DFT results

Within HSE06 hybrid DFT, LaYNb$_2$O$_2$N$_4$ [Pmc2$_1$] is found to have a computed electronic band gap of 2.26 eV. Within HSE06 hybrid DFT, BiSn$_4$PTe$_4$ [Cm] (remark: without spin-orbit coupling) is found to have a computed electronic band gap of 0.22 eV. Within r2SCAN meta-GGA, LiGa$_2$ [R$\bar{3}$m] is found to have a computed electronic band gap of 0.00 eV. NiPd$_3$O$_8$ [C2/m] was studied in HSE06 hybrid DFT, where its computed electronic band gap equals 0.96 eV. Sr$_2$HfTaO$_6$ [P2$_1$/c] was studied in r2SCAN+rVV10, where its computed electronic band gap equals 0.00 eV. NaAgSb$_2$ [C222$_1$] was studied in HSE06 hybrid DFT, where its computed electronic band gap equals 0.53 eV. aluminum antimonate [Cmmm] was studied in r2SCAN meta-GGA, where its computed electronic band gap equals 2.70 eV. Within HSE06 hybrid DFT, CsB$_3$Se$_5$ [P2$_1$2$_1$2$_1$] is found to have a computed electronic band gap of 2.69 eV. lithium metavanadate [P2$_1$/c] was studied in HSE06 hybrid DFT, where its computed electronic band gap equals 4.65 eV. As measured, LiVO3 (C2/c) has a band gap of 3.1 eV (powder, 295 K, diffuse reflectance). Within HSE06 hybrid DFT, YWB4 [Cmmm] is found to have a computed electronic band gap of 0.00 eV. Within HSE06 hybrid DFT, TlGaTeS [Fmmm] is found to have a computed electronic band gap of 0.82 eV. Within r2SCAN meta-GGA, CsYNi$_4$Hf$_4$Te$_{10}$ [Cm] is found to have a computed electronic band gap of 0.66 eV. LaZn$_3$Sb$_3$ [R$\bar{3}$] was studied in HSEsol, where its computed electronic band gap equals 0.49 eV. Within HSE06+D3, titanium dioxide-OI is found to have a computed electronic band gap of 3.72 eV. Measurements on it find a band gap of 3.2 eV (brookite, direct). Within HSE06 hybrid DFT, tin monoxide [Cmce] is found to have a computed electronic band gap of 2.11 eV. Experiment gives SnO (P4/nmm) a band gap of 0.7 eV. Within DD-r2SCANH with spin-orbit coupling, Zn$_{15}$In$_2$P$_{12}$ [F222] is found to have a computed electronic band gap of 0.93 eV. Within HSE06 hybrid DFT, ordered Mg$_{0.5}$Hg$_{0.5}$As$_2$ [F222] is found to have a computed electronic band gap of 0.86 eV. Within r2SCAN+rVV10, molybdenum ditelluride [R$\bar{3}$m] is found to have a computed electronic band gap of 0.93 eV. When MoTe2 (2H, P63/mmc) is measured, the band gap is 0.88 eV (300 K, infrared measurement at ambient conditions). Within HSE06 hybrid DFT, tin selenide [P6$_3$/mmc] is found to have a computed electronic band gap of 0.00 eV. When SnSe (B29, Pnma) is measured, the band gap is 0.88 eV. beryllium tungstate [F$\bar{4}$3m] was studied in DD-r2SCANH with spin-orbit coupling, where its computed electronic band gap equals 8.91 eV. Na4AgPO4 [P21/c] was studied in TASK, where its computed electronic band gap equals 0.00 eV. KTlTe [Pnma] was studied in r2SCAN+rVV10, where its computed electronic band gap equals 1.16 eV. Within r2SCANh, Ca2CrVO6 [P21/c] is found to have a computed electronic band gap of 1.62 eV. PbPtSe$_3$ [Cmcm] was studied in HSE06 hybrid DFT, where its computed electronic band gap equals 0.00 eV. SrCaMn2Bi2H2 [P3m1] was studied in HSE06 hybrid DFT, where its computed electronic band gap equals 1.16 eV. Within DD-r2SCANH with spin-orbit coupling, Na$_2$Sn$_2$S$_3$ [Cm] is found to have a computed electronic band gap of 2.29 eV. Within HSE06 hybrid DFT, Y$_3$RuO$_6$ [R$\bar{3}$] is found to have a computed electronic band gap of 2.17 eV. CdSn$_3$GeTe$_3$Se$_2$ [P3m1] was studied in r2SCANh, where its computed electronic band gap equals 1.00 eV. Within r2SCAN+rVV10, Mg$_4$HgCd$_2$ZnSb$_{16}$ [I222] is found to have a computed electronic band gap of 0.77 eV. ZnIn2SnP4 [I-42m] was studied in HSE06 hybrid DFT, where its computed electronic band gap equals 1.46 eV. Within HSE06 hybrid DFT, Tl2InTaSe4 [I-42m] is found to have a computed electronic band gap of 2.26 eV. Within HSE06 hybrid DFT, 4H-gallium arsenide is found to have a computed electronic band gap of 1.45 eV. Experimentally, GaAs (phase not stated) has a band gap of 1.4 eV (cesiated surface).